Formula & Space group & System & Functional & Remark & Theoretical electronic band gap [eV] & measured \\
\hline
cubic Pb$_6$SiO$_8$ & #216 & - & HSE12 & - & 3.48 & - \\
rhombohedral KInBr$_3$ & #148 & in the KInCl$_3$ lattice & r2SCAN & - & 1.14 & - \\
cubic Ni$_7$Al & #225 & - & PBEsol+DMFT & - & 0.00 & - \\
orthorhombic Ag$_3$PS$_4$ & #31 & -3.6% [010] uniaxial strain & HSE06 & - & 2.22 & unstrained Ag3PS4 (Pmn21): band gap 2.43 eV (powder, diffuse reflectance) \\
trigonal Y$_9$Al$_3$SO$_2$ & #164 & -0.75% [0001] uniaxial strain & HISS & - & 0.00 & - \\
rhombohedral CrB$_3$ & #166 & in the MoB$_3$ lattice & r2SCAN & - & 0.00 & - \\
rhombohedral perovskite LaGaO$_3$ & - & - & HSE06 & - & 5.49 & LaGaO3 (Pnma): band gap 4.4 eV \\
tetragonal InAl$_4$N$_2$As$_3$ & #119 & - & SCAN & - & 0.00 & - \\
TlAg2AuS2 & C2/c & - & HSE06 & - & 1.62 & - \\
monoclinic Cu$_2$MnSiS$_3$Se & #8 & external pressure of 5 GPa & r2SCAN0 & - & 3.39 & - \\
Ga4BP5 & I-4m2 & - & optB88-vdW & - & 0.71 & - \\
Li3NbO4 & I-43m & - & evGW0@r2SCAN & - & 6.63 & - \\
monoclinic Cd$_3$SbI$_3$ & #6 & - & SCAN & - & 0.93 & - \\
tetragonal Fe$_5$Si & #123 & - & r2SCAN+rVV10 & - & 0.00 & - \\
triclinic C$_{17}$H$_{13}$F$_3$O$_5$S & #2 & - & HSE06+D3(BJ) & - & 2.29 & - \\
AlBrI2 & P-1 & at 2 GPa & rev-vdW-DF2 & - & 2.44 & - \\
hexagonal La2O3 & P-3m1 & +3.6% shear strain between [0001] and [1-100] & DD-PBE0 & - & 5.67 & unstrained La2O3 (hexagonal, P-3m1): band gap 5.8 eV \\
tetragonal Cs$_2$YInI$_6$ & #123 & - & HSE06 & - & 0.00 & - \\
hexagonal ScInS$_2$ & #194 & - & HSE06 & - & 0.94 & - \\
rhombohedral In$_6$WO$_{12}$ & #148 & biaxial ε$_∥$ = +1.5%, (11$\bar{2}$0) plane & CAM-B3LYP & - & 6.62 & - \\
orthorhombic Ti$_5$W$_3$CN$_3$ & #44 & external pressure of 8 GPa & MGGAC & - & 0.00 & - \\
orthorhombic GdWO$_4$ & #65 & - & HSE06 & doubtful & 1.55 & - \\
Cs2AuBi & Cmcm & -3% biaxial strain in the (100) plane & M11 & - & 5.24 & - \\
trigonal TiMoNbO$_6$ & #163 & - & r2SCAN & not the ground state & 0.34 & - \\